Simulation summary

We ran DFT (PBE) on the (10-11) surface plane of Li₂ZrN₂ (P-3m1) (10.0 Å film) (remark: doubtful: it includes the strain energy of another functional's geometry) and found that its surface formation energy is 2.12 J/m².

We ran PET-MAD-S 1.6 (machine-learned potential) on Zn substituting for In in CuAu-I ordered InGaAs2 (P-4m2) (1 in 8) and found that its energy of substitution is 0.31 eV.

We ran LAK on a two-dimensional crystal of 1T-HfS₂ (5 layers) and found that its IP is 6.66 eV.

When the (001) surface plane of Ta₂NbGe₄Si₂ (C222) (13.4 Å film) is calculated with r2SCAN meta-GGA, the DOS near EF (about ±0.2 eV) is 0.648 states/eV per atom.

When the (010) surface plane of HfMoO₅ (Cm) (5.7 Å film) is calculated with PET-MAD-S 1.6 (machine-learned potential), the surface formation energy is 0.40 J/m².

When the (110) surface plane of Fe₂CoNi (P4/mmm) (8.1 Å film) is calculated with PW91, the net magnetic moment μ is 1.99 μB/atom.

We ran DFT (PBE) on the (010) surface plane of Ge₂BiSbTe₅ (Cm) (12.3 Å film) and found that its calculated E_gap is 0.69 eV.

When ThSi2-type BaGe₂ is calculated with PET-OMat-S (machine-learned potential), the average volume per atom is 28.7 Å³/atom. In experiments on it, the volume is 27.93 Å³/atom (diffraction).

We ran DFT (PBE) on the (001) surface plane of rock-salt ScS (Fm-3m) (12.9 Å film) and found that its work function is 2.82 eV.

We ran SevenNet-0 (machine-learned potential) on TaNb₃N₄ (C2) and found that its K0 is 318 GPa.

We ran DFT (PBEsol) on Nb2AsP (Pc) and found that its unit-cell parameter a is 4.785 Å, its unit cell dimension b is 4.783 Å and its lattice parameter c is 6.194 Å.

We ran MACE-MPA-0 (machine-learned potential) on Zr6CO (P312) and found that its formation energy is -0.92 eV per atom.